Task: estimate the HSE06 result for Sn₃Si₃N₈ (R-3m, No. 166).
Answer: volume 10 Å³ per atom

Q: What does HSE12s+SOC give for Cu₂Ni₃Y (P6/mmm, No. 191) (biaxially strained by +1.5% in the (0001) plane)?
A: The volume is 14 Å³ per atom.

Task: estimate the r2SCAN result for alpha-cristobalite germanium oxide (P4₁2₁2, No. 92) (biaxially strained by +2% in the (110) plane).
Answer: volume 15 Å³ per atom
As measured, unstrained GeO2 (P42/mnm) has a volume of 9.20 Å³/atom (diffraction).

Q: What does r2SCAN give for Ga₂PdCuSr (I-4m2, No. 119)?
A: The volume is 20 Å³ per atom.

Q: What does BLYP give for hafnium germanate (HfGeO₄) (P-42₁m, No. 113)?
A: The volume is 12 Å³ per atom.
In the lab, HfGeO4 (I41/a) shows a volume of 10.34 Å³/atom (diffraction).

Task: estimate the PET-OMat-S (machine-learned potential) result for C49 titanium disilicide (Cmcm, No. 63) (uniaxially strained by +1.5% along [001]).
Answer: volume 14 Å³ per atom
When unstrained TiSi2 (Fddd) is measured, the volume is 14.14 Å³/atom (diffraction).

Task: estimate the PBEsol result for NbTiSb (I4/mmm, No. 139).
Answer: volume 19 Å³ per atom

Task: estimate the HSE06 result for hcp cobalt metal (P6₃/mmc, No. 194) (remark: doubtful: it relaxed to a cell whose proportions differ from the given one's by over 8%).
Answer: volume 12 Å³ per atom
Measurements on it find a volume of 11.08 Å³/atom (diffraction).

Q: What does rVV10 give for CdSrAsI (R-3m, No. 166)?
A: The volume is 33 Å³ per atom.

Q: What does LDA give for Sc4As3Te (Cmmm)?
A: The volume is 20 Å³ per atom.

Task: estimate the vdW-DF3-opt2 result for In₃BN₄ (P-43m, No. 215) (under 6 GPa pressure).
Answer: volume 12 Å³ per atom

Task: estimate the SCAN result for MnW₃Hf₂ (R-3m, No. 166).
Answer: volume 17 Å³ per atom